{"formula": "Sr3CaPd4Cu2Ge6", "sg": "Cm, monoclinic", "xc": "HSE06", "mean atomic volume [Å³/atom]": 20.9}
{"formula": "CdHg2Zn2S5", "sg": "Cm", "xc": "PBEsol", "mean atomic volume [Å³/atom]": 22.6}
{"formula": "C7NH3S", "sg": "P1", "xc": "r2SCAN+D3(BJ)", "remark": "doubtful: this method may have relaxed the cell to another structure than the given one", "mean atomic volume [Å³/atom]": 11.0, "observed": "volume = 10.49 Å³/atom (diffraction)"}
{"formula": "Rb2Pd3S4", "sg": "Fddd", "xc": "MACE-MPA-0 (machine-learned potential)", "mean atomic volume [Å³/atom]": 26.2}
{"formula": "Rb4OBr2", "sg": "I4/mmm, tetragonal", "xc": "MACE-MPA-0 (machine-learned potential)", "mean atomic volume [Å³/atom]": 37.7, "observed": "volume = 36.52 Å³/atom (diffraction)"}
{"formula": "Pt2PdNi3", "sg": "P3m1, trigonal", "xc": "PBEsol", "mean atomic volume [Å³/atom]": 12.9}
{"formula": "NbCuAl", "sg": "I4mm, tetragonal", "xc": "MACE-MPA-0 (machine-learned potential)", "mean atomic volume [Å³/atom]": 14.6}
{"formula": "AcHO2", "sg": "P21, monoclinic", "xc": "HSE06", "mean atomic volume [Å³/atom]": 14.7}
{"formula": "Ba2Sn3O8", "sg": "C2/m, monoclinic", "xc": "N12", "mean atomic volume [Å³/atom]": 16.0}
{"formula": "SrMgZn", "sg": "P4/nmm, tetragonal", "xc": "PBEsol", "mean atomic volume [Å³/atom]": 27.2}
{"formula": "Cs2Sr4BiSbO10", "sg": "C2/m", "xc": "HSE06", "mean atomic volume [Å³/atom]": 17.1}
{"formula": "AgCuAl2S4", "sg": "I-42m, tetragonal", "xc": "PBEsol", "mean atomic volume [Å³/atom]": 19.3}